DFT results

La3AlS6 (space group Cmc21); HSE06; volume per atom: 26.1 Å^3/atom
TlBi7Sc8(BO3)16 (space group R-3, rhombohedral); r2SCANh; volume per atom: 11.2 Å^3/atom
RhGeO4 (space group Cmmm, orthorhombic); r2SCAN; volume per atom: 9.9 Å^3/atom
Tl2ScInO4 (space group P2/m, monoclinic); HSE06; volume per atom: 15.1 Å^3/atom
orthorhombic GeS2 (space group Fdd2, orthorhombic); r2SCAN+rVV10; volume per atom: 25.4 Å^3/atom; vs measured: volume 24.82 Å³/atom (diffraction)
ErSnTe (space group P4/nmm, tetragonal); r2SCAN; volume per atom: 27.6 Å^3/atom
HgSiSe3 (space group Pnma, orthorhombic); r2SCAN; volume per atom: 28.3 Å^3/atom
Sr16Hf7TeO32 (space group P1, triclinic); PBE0; volume per atom: 15.4 Å^3/atom